First-principles data

r²SCAN+U gives magnesium vanadium oxide (Mg11V6O26) [P-1] a V/N of 11.7 Å3/atom.

r²SCAN+rVV10 predicts that Sc2GeSe [P4/mmm] has a V/N of 20.4 Å3/atom.

r²SCANh gives cadmium zinc telluride (CdZnTe2) [I-42d] a V/N of 31.6 Å3/atom.

r²SCAN+U gives aluminum chromium tungsten oxide (AlCrW2O8) [P2/c] a V/N of 10.3 Å3/atom.

r²SCAN predicts that TlICl4 [Fddd] has a V/N of 33.1 Å3/atom.

r²SCAN predicts that CdAl4As4S [Cm] has a V/N of 23.3 Å3/atom.

r²SCAN gives the Ba-Ni-Al compound BaNiAl4 [Pmma] a V/N of 20.7 Å3/atom.

r²SCAN+rVV10 gives Th4Si3S [I4/mmm] a V/N of 26.5 Å3/atom.

r²SCAN gives calcium arsenide (Ca5As3) [P63/mcm] a V/N of 26.4 Å3/atom.

r²SCAN+rVV10 gives SbSe2 [P-3m1] a V/N of 26.5 Å3/atom.

r²SCAN predicts that BaLa4Cu4FeO13 [P4/m] has a V/N of 12.6 Å3/atom.

HSE06 predicts that magnesium zinc sulfide (MgZnS2) [P-4m2] has a V/N of 21.4 Å3/atom.

r²SCAN gives Sc6Se2S3 [C2/m] a V/N of 19.8 Å3/atom.

r²SCAN predicts that strontium silver scandium sulfide (Sr2Ag5ScS6) [C2/m] has a V/N of 21.5 Å3/atom.

HSE06 predicts that Cu2ZnSnTe3Se [Cm] has a V/N of 27.5 Å3/atom.

r²SCAN predicts that A15 V3As [Pm-3n] has a V/N of 13.1 Å3/atom.

r²SCAN gives Tb2FeCo2 [Immm] a V/N of 18.0 Å3/atom.

r²SCAN predicts that the Nd-Rh-Cu compound NdRhCu [Pnma] has a V/N of 19.0 Å3/atom.

r²SCAN gives CsAu3Pb4 [P4/mmm] a V/N of 29.5 Å3/atom.

r²SCAN gives the In-Al-Bi compound In3AlBi4 [P-43m] a V/N of 36.9 Å3/atom.

r²SCAN+rVV10 predicts that cesium scandium tungsten oxide (CsScW2O8) [P-3m1] has a V/N of 19.4 Å3/atom.

r²SCAN gives LaBiSe [P4/nmm] a V/N of 29.8 Å3/atom.

r²SCAN gives zinc zirconium nitride (ZnZr8N4) [I4/m] a V/N of 16.2 Å3/atom.

r²SCAN gives CuScAs2O7 [C2] a V/N of 12.6 Å3/atom.

r²SCAN predicts that the Ba-Mg-Ga compound BaMg5Ga3 [Cmcm] has a V/N of 24.4 Å3/atom.

r²SCAN gives TlAlF4 (thallium tetrafluoroaluminate) [C2/c] a V/N of 13.6 Å3/atom. In experiments on TlAlF4 (P4/mmm), the volume is 14.23 Å³/atom (diffraction).

r²SCAN gives Ti4Co7Ge6 [Im-3m] a V/N of 13.0 Å3/atom.

PBEsol predicts that the Hf-Rh-Hg compound Hf4RhHg [P4/mmm] has a V/N of 19.6 Å3/atom.

r²SCAN+U+rVV10 predicts that Sr3CoSb2O9 [C2/m] has a V/N of 12.7 Å3/atom.

r²SCAN+U gives ZrTiO4 (zirconium titanate) [P2/c] a V/N of 10.6 Å3/atom.

HSE06 gives barium magnesium hydride (Ba2MgH6) [P-3m1] a V/N of 14.0 Å3/atom.

r²SCAN predicts that calcium zirconium oxide (Ca2ZrO4) [C2/m] has a V/N of 15.8 Å3/atom.